[r2SCAN+D3(BJ)] monoclinic GaTe, +3% uniaxial strain along [010] (remark: without LO-TO splitting): highest Γ-point phonon frequency = 283 1/cm; vs experiment: unstrained GaTe (monoclinic layered, C2/m): highest zone-centre phonon = 283 cm⁻¹ (single crystal, 300 K, micro-Raman)
[DFT-PBEsol] orthorhombic Ba2Sr3Pd (space group #71), -2.4% biaxial strain in the (001) plane (remark: without LO-TO splitting): highest Γ-point phonon frequency = 158 1/cm
[AM05] tetragonal AlPt (space group #123) (remark: without LO-TO splitting): highest Γ-point phonon frequency = 234 1/cm
[r2SCAN+D4] orthorhombic Ga2AlBP4 (space group #38), -4.5% uniaxial strain along [010], other dimensions held (remark: without LO-TO splitting): highest Γ-point phonon frequency = 676 1/cm
[DFT-r2SCAN] monoclinic InTaO4 (space group #12), -0.75% uniaxial strain along [010] (remark: without LO-TO splitting): highest Γ-point phonon frequency = 911 1/cm; vs experiment: unstrained InTaO4 (P2/c): highest zone-centre phonon = 829 cm⁻¹ (powder, Raman scattering)
[PET-OMAD-S (machine-learned potential)] cubic ScAgZnAl (space group #216) (remark: without LO-TO splitting): highest Γ-point phonon frequency = 243 1/cm
[DFT-PBEsol] triclinic LiSn2Cl5 (space group #1) (remark: without LO-TO splitting): highest Γ-point phonon frequency = 272 1/cm
[DFT-HSE06] ZrNb2W3 (space group P4/mmm) (remark: without LO-TO splitting): highest Γ-point phonon frequency = 253 1/cm
[DFT-PBEsol] monoclinic Hf10PbSi (space group #12), on the lattice of Ti10PbSi (remark: doubtful: it relaxed to a cell whose proportions differ from the given one's by over 8%; without LO-TO splitting): highest Γ-point phonon frequency = 346 1/cm
[PET-MAD-S 1.6 (machine-learned potential)] beta-MoB2 (space group #166) (remark: without LO-TO splitting): highest Γ-point phonon frequency = 888 1/cm
[DFT-r2SCAN] rhombohedral Rb2HfCl6 (space group #148) (remark: without LO-TO splitting): highest Γ-point phonon frequency = 334 1/cm
[DFT-PBEsol] monoclinic Sc2Te3 (space group #15), at 6 GPa (remark: without LO-TO splitting): highest Γ-point phonon frequency = 275 1/cm
[DFT-r2SCAN] FeCo2Ga (space group Fm-3m), +2.4% biaxial strain in the (001) plane, other dimensions held (remark: without LO-TO splitting): highest Γ-point phonon frequency = 244 1/cm
[SevenNet-0 (machine-learned potential)] rhombohedral TiVC2 (space group #160) (remark: without LO-TO splitting): highest Γ-point phonon frequency = 696 1/cm
[PET-MAD-S 1.6 (machine-learned potential)] monoclinic CaTlSbBr2F4 (space group #5) (remark: without LO-TO splitting): highest Γ-point phonon frequency = 387 1/cm
[SevenNet-0+D3(BJ) (machine-learned potential)] trigonal BeS (space group #164) (remark: without LO-TO splitting): highest Γ-point phonon frequency = 550 1/cm
[DFT-r2SCAN] Li4CuNBrCl (space group Imm2) (remark: without LO-TO splitting): highest Γ-point phonon frequency = 764 1/cm
[r2SCAN+D4] trigonal LiSrTlCl6 (space group #149) (remark: without LO-TO splitting): highest Γ-point phonon frequency = 237 1/cm
[DFT-r2SCAN] Hf6NiGe2 (space group P-62m), +0.5% uniaxial strain along [0001] (remark: without LO-TO splitting): highest Γ-point phonon frequency = 224 1/cm
[DFT-PBEsol] rhombohedral CaB2HfO6 (space group #167), -1.2% biaxial strain in the (0001) plane (remark: without LO-TO splitting): highest Γ-point phonon frequency = 1251 1/cm
[PET-OMat-S+D3(BJ) (machine-learned potential)] Sn2PtS4Se2 (space group C2/m), +0.5% biaxial strain in the (100) plane (remark: without LO-TO splitting): highest Γ-point phonon frequency = 324 1/cm
[HISS] orthorhombic VRh (space group #65), +1.5% biaxial strain in the (100) plane (remark: without LO-TO splitting): highest Γ-point phonon frequency = 381 1/cm
[PET-OMat-S (machine-learned potential)] monoclinic Rb2NaGaI4 (space group #10) (remark: without LO-TO splitting): highest Γ-point phonon frequency = 113 1/cm
[vdW-DF3-opt1] graphite (C) (space group P63/mmc), -1% uniaxial strain along [1-100] (remark: without LO-TO splitting): highest Γ-point phonon frequency = 1618 1/cm; vs experiment: unstrained C (P63/mmc): highest zone-centre phonon = 1338 cm⁻¹ (polycrystal, UV Raman)